Computed values

Crystal	Space group	System	Method	Remark	Theoretical electronic band gap [eV]	measured
γ-palladium chloride	-	2D sheet, 1 layer thick	r²SCAN+rVV10	-	1.20	-
Cs2KRhCl6 (1 1 0) surface	Fm-3m	14.9 Å thick film	HSE06 hybrid DFT	-	3.09	-
Nb2Mo2O11	R-3m	-	HSE06+D3	-	3.62	-
CoPdNi4	Cmmm	-	HSE06 hybrid DFT	doubtful: the cell isn't fully relaxed	0.00	-
CaLa	-	(110)-oriented film, around 10 Å thick, {100} surface in the parent cubic setting, substitutional Li on the outermost Ca sites	r2SCAN meta-GGA	-	0.00	-
CaMgYZn	P4mm	(110) surface, 12.6 Å film	HSE06 hybrid DFT	-	0.00	-
NiCu	Pnma	(100) surface, 7.0 Å film	HSE06 hybrid DFT	-	0.00	-
cadmium(II) oxide (CdO)	Pm-3n	-	HSE06 hybrid DFT	-	1.55	CdO (Fm-3m): optical gap 2.5 eV (direct)
CaAuIn (1 0 0) surface	Pnma	3.6 Å thick film	WC	-	0.00	-
Mn4Fe3NiGe4	Imm2	-	HSE06 hybrid DFT	-	0.00	-
Ru4FeGa5	P4/mmm	-	N12	-	0.00	-
NbVO5	P4/nmm	-	HSE06 hybrid DFT	-	3.13	-
MgPdF6	R-3	(10-10) surface, 4.3 Å film	HISS	-	1.85	-
monoclinic copper germanium sulfide	Cc	-	TPSSh	-	0.94	band gap 1.59 eV (exciton photoluminescence)
HfTa2C2 (0 1 0) surface	Immm	8.6 Å thick film	HSE06 hybrid DFT	-	0.00	-
MgNi2Ga	-	(110)-oriented film, around 8 angstroms thick, outermost gallium swapped out for indium	mBEEF	-	0.00	-
Ti5Pd	Cmmm	-	HSE06 hybrid DFT	-	0.00	-
Au7CuAl2	I4/mmm	-	HSE06 hybrid DFT	-	0.00	-
BaPtGa	P2_13	-	HSE06 hybrid DFT	-	0.00	-
BaCu2Ge	C2/m	-	HSE06 hybrid DFT	-	0.00	-
NiCuIn4	P4/mmm	(101) surface, 7.1 Å film	HSE06 hybrid DFT	-	0.00	-
Y3Sc2AlN6 (0 1 0) surface	C2/m	4.9 Å thick film	HSE06 hybrid DFT	-	0.50	-
Pd5Ag	Cmmm	(010) surface, 11.7 Å film	HSE06 hybrid DFT	-	0.00	-
BaCaSrFeO6	I-4	-	HSE06 hybrid DFT	-	0.00	-